BrIK4O in I4mm, no. 107 was studied in r2SCAN (remark: doubtful), where its mh* (harmonic average over directions) equals 1.700 m0. BiIn4P3 in P-43m, no. 215 was studied in r2SCAN (remark: without LO-TO splitting), where its highest phonon wavenumber at q = 0 (without LO–TO splitting) equals 291 cm⁻¹. Al2Co2Ru in C2/m, no. 12 was studied in SevenNet-0 (machine-learned potential), where its volume per atom equals 13.1 Å³ per atom. Within PET-MAD-S 1.6 (machine-learned potential), Li2O in Fm-3m, no. 225 (+0.5% uniaxial deformation along [001]) is found to have a mean κ_lat (T = 300 K) of 26.59 W/mK, an in-plane (⊥ c) lattice thermal conductivity at 300 K of 26.05 W/mK, a lattice thermal conductivity in the c direction at 300 K of 27.66 W/mK and an average lattice thermal conductivity of the isotopically pure crystal at 300 K of 27.90 W/mK. Within MACE-MPA-0 (machine-learned potential), zircon DyO4V is found to have a volume per atom of 13.9 Å³ per atom. Experiment gives DyO4V (I41/amd) a volume of 13.42 Å³/atom (diffraction). Within r2SCAN, MgTe2Zn in P-4m2, no. 115 (+1.2% uniaxial deformation along [001]) is found to have a mean κ_lat (T = 300 K) of 12.63 W/mK, an in-plane (⊥ c) lattice thermal conductivity at 300 K of 13.09 W/mK, a lattice thermal conductivity in the c direction at 300 K of 11.71 W/mK and an average lattice thermal conductivity of the isotopically pure crystal at 300 K of 13.15 W/mK. Within HSE12s, Ti5In3 in Cmmm is found to have a theoretical Eg of 0.00 eV. Mg3PCl3 in Pm-3m was studied in PBEsol (remark: doubtful), where its mh* (harmonic average over directions) equals 0.652 m0.